Computed values

With WC, we obtain for a rhodium-on-magnesium substitution (Rh_Mg) in wurtzite MgTe [No. 186] (1 in 18) (remark: doubtful) a calculated largest eigenvalue gap in the neighborhood of the Fermi level of 1.109 eV. In experiments on undoped MgTe (β, wurtzite, P63mc), the band gap is 3.49 eV (direct). Calculations on an antimony-on-selenium substitution (Sb_Se) in Cd3SeTe2 [No. 9] (1 in 6) with DSH yield a calculated largest eigenvalue gap in the neighborhood of the Fermi level of 1.001 eV and a calculated E_LUMO − E_HOMO of 0.000 eV. With HSE, we obtain for Sn4Ge9Si3 [No. 1] a calculated largest eigenvalue gap in the neighborhood of the Fermi level of 0.423 eV and a calculated E_LUMO − E_HOMO of 0.423 eV. With HSE, we obtain for chalcopyrite ZnGeAs2 [No. 122] a calculated largest eigenvalue gap in the neighborhood of the Fermi level of 1.117 eV and a calculated E_LUMO − E_HOMO of 1.117 eV. Measurements on ZnGeAs2 (I-42d) find a band gap of 1.15 eV (chalcopyrite, at Γ). Calculations on a tin-on-aluminum substitution (Sn_Al) in Ba2CaAl2As4 [No. 2] (1 in 8) with HSE yield a calculated largest eigenvalue gap in the neighborhood of the Fermi level of 0.376 eV and a calculated E_LUMO − E_HOMO of 0.000 eV. Calculations on TlGaO2 [No. 46] with HSE yield a calculated largest eigenvalue gap in the neighborhood of the Fermi level of 3.343 eV and a calculated E_LUMO − E_HOMO of 3.343 eV. Calculations on a neutral arsenic vacancy defect (v_As) in Cd3AsI3 [No. 6] (28-atom cell) with r²SCAN+rVV10 yield a calculated largest eigenvalue gap in the neighborhood of the Fermi level of 0.891 eV and a calculated E_LUMO − E_HOMO of 0.036 eV. With HSE, we obtain for MgCd5SeTe5 [No. 6] a calculated largest eigenvalue gap in the neighborhood of the Fermi level of 1.570 eV and a calculated E_LUMO − E_HOMO of 1.570 eV. Calculations on an oxygen-on-nitrogen substitution (O_N) (site 1 of 5) in ScInAl2N4 [No. 166] (4.17% O) with r²SCAN yield a calculated largest eigenvalue gap in the neighborhood of the Fermi level of 1.807 eV and a calculated E_LUMO − E_HOMO of 0.000 eV. With LDA, we obtain for a neutral phosphorus-on-gallium antisite (P_Ga) (site 2 of 2) in Ga3AlP2As2 [No. 35] (32-atom cell) (remark: doubtful) a calculated largest eigenvalue gap in the neighborhood of the Fermi level of 0.205 eV. Calculations on AlB5P5As [No. 6] with GFN1-xTB (tight binding) yield a calculated largest eigenvalue gap in the neighborhood of the Fermi level of 0.458 eV and a calculated E_LUMO − E_HOMO of 0.458 eV. With HSE06+D3(BJ), we obtain for a neutral indium vacancy defect (v_In) (site 1 of 2) in In2Ga2S3Te [No. 156] (32-atom cell) a calculated largest eigenvalue gap in the neighborhood of the Fermi level of 1.014 eV, a calculated E_LUMO − E_HOMO of 0.000 eV and a maximum local spin moment of 0.091 μ_B. Calculations on Ca5P3H [No. 193] with GW (G0W0 from r²SCAN) yield a calculated largest eigenvalue gap in the neighborhood of the Fermi level of 1.884 eV and a calculated E_LUMO − E_HOMO of 1.884 eV. Calculations on Ge4Si3 [No. 119] with B3PW91 yield a calculated largest eigenvalue gap in the neighborhood of the Fermi level of 1.407 eV and a calculated E_LUMO − E_HOMO of 1.407 eV. Calculations on zincblende CdTe with r²SCAN+rVV10 yield a calculated largest eigenvalue gap in the neighborhood of the Fermi level of 1.183 eV and a calculated E_LUMO − E_HOMO of 1.183 eV. In the lab, it shows a band gap of 1.5 eV (zinc blende). With HSE06+D3(BJ), we obtain for In3GaSe2S2 [No. 6] a calculated largest eigenvalue gap in the neighborhood of the Fermi level of 1.401 eV and a calculated E_LUMO − E_HOMO of 1.401 eV. Calculations on a tin-on-copper substitution (Sn_Cu) in chalcopyrite CuGaTe2 (1 in 8) with GGA-PBEsol yield a calculated largest eigenvalue gap in the neighborhood of the Fermi level of 0.205 eV and a calculated E_LUMO − E_HOMO of 0.000 eV. When undoped CuGaTe2 (chalcopyrite, I-42d) is measured, the band gap is 1.23 eV. Calculations on an arsenic-on-indium substitution (As_In) in hexagonal YInO3 [No. 185] (1 in 6) with HSE yield a calculated largest eigenvalue gap in the neighborhood of the Fermi level of 2.556 eV and a calculated E_LUMO − E_HOMO of 2.556 eV. When undoped YInO3 (P63cm) is measured, the band gap is 3.8 eV (powder, diffuse reflectance edge). With r²SCANh, we obtain for SnGe7Se8 [No. 6] a calculated largest eigenvalue gap in the neighborhood of the Fermi level of 1.387 eV and a calculated E_LUMO − E_HOMO of 1.387 eV. Calculations on Sb substituting for P (site 1 of 4) in In6GaP4As3 [P1] (1 in 8) with HISS yield a calculated largest eigenvalue gap in the neighborhood of the Fermi level of 1.233 eV and a calculated E_LUMO − E_HOMO of 1.233 eV. Calculations on Sr2CoNbO6 [No. 225] with RS-DDH yield a calculated largest eigenvalue gap in the neighborhood of the Fermi level of 3.641 eV and a calculated E_LUMO − E_HOMO of 3.641 eV. With r²SCAN, we obtain for a germanium-on-sulfur substitution (Ge_S) in hexagonal CdS (1 in 24) a calculated largest eigenvalue gap in the neighborhood of the Fermi level of 0.628 eV and a calculated E_LUMO − E_HOMO of 0.628 eV. Experiment gives undoped CdS (P63mc) a band gap of 2.4 eV (bulk). Calculations on ZnN6 [No. 5] with SCAN+rVV10 yield a calculated largest eigenvalue gap in the neighborhood of the Fermi level of 4.227 eV and a calculated E_LUMO − E_HOMO of 4.227 eV. Calculations on a hafnium-on-zirconium substitution (Hf_Zr) in ZrS [No. 109] (1 in 18) with GW (G0W0 from HSE06) yield a calculated largest eigenvalue gap in the neighborhood of the Fermi level of 0.345 eV and a calculated E_LUMO − E_HOMO of 0.345 eV. In the lab, undoped ZrS (NaCl type, Fm-3m) shows a band gap of 0 eV (a metal, no gap).